Q: What does rev-vdW-DF2 give for Ge2Po2TeS (space group Pm, no. 6) (1 + 1 superlattice)?
A: The formation enthalpy is -0.04 eV per atom.

Task: estimate the hybrid DFT (HSE06) result for Ti6GeSb (space group C2/m) (2 + 2 superlattice) (remark: doubtful: it includes the strain energy of another functional's geometry).
Answer: formation enthalpy -0.42 eV per atom

Task: estimate the hybrid DFT (HSE06) result for Os2Y (space group Fd-3m, no. 227).
Answer: formation enthalpy -0.23 eV per atom
In the lab, Os2Y (P63/mmc) shows a formation enthalpy of -74.4 kJ/mol (powder, direct synthesis calorimetry at 1473 K).

Q: What does hybrid DFT (HSE06) give for rock-salt gallium telluride (space group Fm-3m, no. 225) (remark: doubtful: it includes the strain energy of another functional's geometry)?
A: The formation enthalpy is -0.24 eV per atom.
In experiments on GaTe (C2/m), the formation enthalpy is -78 kJ/mol (298 K, calorimetry).

Task: estimate the SevenNet-0 (machine-learned potential) result for EuFCl (space group P4/nmm).
Answer: formation enthalpy -3.16 eV per atom

Task: estimate the vdW-DF2 result for MoCrP2 (space group P-3m1, no. 164) (1 + 1 superlattice) (remark: doubtful: it includes the strain energy of another functional's geometry).
Answer: formation enthalpy -0.23 eV per atom

Q: What does DFT (LDA) give for Sn2ZrHfS8 (space group P2/m, no. 10) (1 + 1 superlattice)?
A: The formation enthalpy is -1.04 eV per atom.

Task: estimate the r²SCAN+rVV10 result for AlOs4 (space group I4/m, no. 87) (remark: doubtful: it includes the strain energy of another functional's geometry).
Answer: formation enthalpy 0.06 eV per atom

Task: estimate the hybrid DFT (HSE06) result for Ni5Cu5Mn2 (space group Pmm2, no. 25) (1 + 1 superlattice) (remark: not the ground state; doubtful: it includes the strain energy of another functional's geometry).
Answer: formation enthalpy 0.03 eV per atom

Task: estimate the hybrid DFT (HSE06) result for dimolybdenum carbide (space group P-3m1, no. 164).
Answer: formation enthalpy -0.08 eV per atom
In the lab, Mo2C (β, hexagonal, P63/mmc) shows a formation enthalpy of -46 kJ/mol (298 K).

Task: estimate the r²SCAN+rVV10 result for Ca4CdSnPb (space group R3m) (1 + 1 superlattice) (remark: doubtful: it includes the strain energy of another functional's geometry).
Answer: formation enthalpy -0.62 eV per atom

Q: What does rev-vdW-DF2 give for 1T-vanadium ditelluride (space group P-3m1, no. 164)?
A: The formation enthalpy is -0.30 eV per atom.